Calculated properties

α-Zn3P2; r2SCAN shifted to the HSE06 gap; zero-frequency electronic refractive index: 3.25; ε_∞: 10.6; index of refraction at 589 nm: 3.83; static electronic birefringence: 0.022; optical birefringence at 589 nm: 0.025; direct absorption edge (α = 1 μm⁻¹): 2.07 eV [measured: refractive index 3.3 (near-infrared optical measurement)]
CsHf2Br9 (space group #13); r2SCAN+rVV10; elastic modulus c44: 7.0 GPa; elastic modulus c55: 11.7 GPa; elastic modulus c66: 7.4 GPa; elastic modulus c15: 1.5 GPa; elastic modulus c25: -0.8 GPa; elastic modulus c35: 3.3 GPa
RbNaAgAs (space group P21/m); r2SCAN + SOC; VB spin splitting: 0.00 meV; spin-splitting parameter α of the valence band: 0.00 eV Å; SOC-induced conduction-band spin splitting: 0.00 meV; spin-splitting strength α in the conduction band: 0.00 eV Å
NdAuSb (space group #194); r²SCAN; interband ε_2 at 3 eV: 13; interband ε_2 at 5 eV: 8.7
ordered Ca3As1.5P0.5 (space group #14); r2SCAN+rVV10; electron occupation of the 4s subshell per arsenic atom: 1.8; band center ε_4s − E_VBM of occupied As states: -9.16 eV; electron occupation of the 4p subshell per arsenic atom: 5.0; band center ε_4p − E_VBM of occupied As states: -1.03 eV; electron occupation of the 3p subshell per phosphorus atom: 5.0; band center ε_3p − E_VBM of occupied P states: -1.27 eV
Pd9Ga2Te (space group P4/mmm); r²SCAN; gallium electric field gradient (V_zz): -0.16 ×10²¹ V/m²; asymmetry parameter η of the Ga EFG tensor: 0.00; Ga quadrupolar coupling magnitude: 0.644 MHz; highest nuclear quadrupole resonance frequency of gallium: 0.322 MHz; tellurium electric field gradient (V_zz): 8.12 ×10²¹ V/m²; asymmetry parameter η of the Te EFG tensor: 0.00
CeAgSb2 (space group #129); r2SCAN+rVV10; calculated bandgap: 0.00 eV [measured: band gap 0 eV (a metal, no gap)]
Y2NiCuC (space group #123); r²SCAN; average volume of yttrium atoms by Bader partitioning: 15.8 Å³; average volume of nickel atoms by Bader partitioning: 17.3 Å³; average volume of copper atoms by Bader partitioning: 25.9 Å³; average volume of carbon atoms by Bader partitioning: 13.3 Å³
Sc2TaCo3 (space group #65); r²SCAN; electron occupation of the 3d subshell per scandium atom: 2.0; occupied Sc 3d band center relative to the Fermi level: -2.04 eV; electron occupation of the 5d subshell per tantalum atom: 4.1; occupied Ta 5d band center relative to the Fermi level: -2.76 eV; electron occupation of the 3d subshell per cobalt atom: 7.8; occupied Co 3d band center relative to the Fermi level: -2.22 eV
Li2TiV3O8 (space group #166); r2SCAN+U; magnetic polarization J: 0.41 T; spin polarisation P(E_F): 100 %
CaP2O6 (space group #14); r²SCAN; elastic modulus c46: -0.9 GPa
Ta2O5 (space group #8); r²SCAN; electron effective mass along the b axis: 2.5 m_0; conduction-band effective mass at 13° from the c axis: 3.3 m_0; effective electron mass at 13° to the a* axis: 5.8 m_0